1. ScTiCN (space group R3m): PET-OMAD-S (machine-learned potential) atomic volume 10.5 A^3/atom
2. gallium(III) arsenide: PET-OMat-S (machine-learned potential) atomic volume 23.8 A^3/atom; vs experiment: volume = 22.59 Å³/atom (diffraction)
3. indium(III) nitride: PBE atomic volume 16.3 A^3/atom; vs experiment: volume = 15.39 Å³/atom (diffraction)
4. yttrium orthoniobate (space group P2/c): MACE-MPA-0 (machine-learned potential) atomic volume 12.7 A^3/atom; vs experiment: YNbO4 (C2/c): volume = 12.22 Å³/atom (diffraction)
5. V6As5P (space group P-62m): PET-OMat-S (machine-learned potential) atomic volume 15.0 A^3/atom
6. tantalum(V) oxide (space group Cmmm): PBE atomic volume 14.1 A^3/atom; vs experiment: Ta2O5 (Pmmm): volume = 12.73 Å³/atom (diffraction)
7. HfWO5 (space group Pmc21): PBEsol atomic volume 16.8 A^3/atom
8. Al2PSb (space group Pmn21): PBE+D4 atomic volume 24.3 A^3/atom
9. MgPb3 (space group P-6m2): EAM (force field) atomic volume 28.3 A^3/atom
10. SiGe (space group Pmma): PET-OMAD-S (machine-learned potential) atomic volume 21.2 A^3/atom
11. K2AgVS4 (space group Fddd): r2SCAN atomic volume 26.3 A^3/atom; vs experiment: volume = 26.18 Å³/atom (diffraction)
12. BiSbSeTe2 (space group Cm): PET-MAD-S 1.6 (machine-learned potential) atomic volume 33.5 A^3/atom
13. HfGeZrTiO8 (space group P2): MACE-MPA-0 (machine-learned potential) atomic volume 12.9 A^3/atom
14. GeSiO4 (space group P21): PBE atomic volume 15.4 A^3/atom
15. mercuric telluride (space group F-43m): Stillinger-Weber (force field) atomic volume 33.7 A^3/atom; vs experiment: volume = 33.70 Å³/atom (diffraction)
16. B2 MnRh: LDA atomic volume 12.9 A^3/atom; vs experiment: volume = 14.20 Å³/atom (diffraction)